Computed values

BLYP predicts that B27 FeB ((001) biaxial strain, ε = +0.8%) has a total magnetic moment per atom of 0.57 μB/atom. When unstrained FeB (Pnma) is measured, the saturation moment per atom is 0.549 μB (powder, magnetometry). GGA-PBEsol predicts that PtCoPd₆ (R-3m, No. 166) (with the lattice vectors of PtCoNi₆) has a total magnetic moment per atom of 0.24 μB/atom. GGA-PBE predicts that Fe₂TaNbO₈ (Imm2, No. 44) (remark: not the ground state) has a total magnetic moment per atom of 0.83 μB/atom. DFT-LDA gives Fe4Co3Pd (Im-3m) a total magnetic moment per atom of 2.02 μB/atom. PBE+U gives RbSr2V3O10 (P4/mmm) a total magnetic moment per atom of 0.00 μB/atom. LDA (VWN) predicts that CoCu (P-6m2, No. 187) ((10-10) biaxial strain, ε = +1.5%) has a total magnetic moment per atom of 0.76 μB/atom. DFT-LDA predicts that an isolated sheet of MoZrTaSe₆ has a total magnetic moment per atom of 0.00 μB/atom. DFT-LDA predicts that MnAu (Pm-3m) (+1% uniaxial strain along [001]) has a total magnetic moment per atom of 0.00 μB/atom. GGA-PBE gives MnAs₂O₆ (P-31m, No. 162) (-2.4% strain applied along the [11-20] axis) a total magnetic moment per atom of 0.56 μB/atom. r²SCAN gives RhCu (P-6m2, No. 187) a total magnetic moment per atom of 0.32 μB/atom. GGA-PBEsol predicts that rhombohedral LaFeO₃ has a total magnetic moment per atom of 0.00 μB/atom. In experiments on LaFeO3 (orthorhombic perovskite, Pnma), the saturation moment per atom is 0.0088 μB (single crystal, in a saturating field, weak ferromagnetic moment of canted antiferromagnet, bulk). GGA-PBEsol predicts that Ca3Mg3Gd2 (R-3m) has a total magnetic moment per atom of 1.97 μB/atom.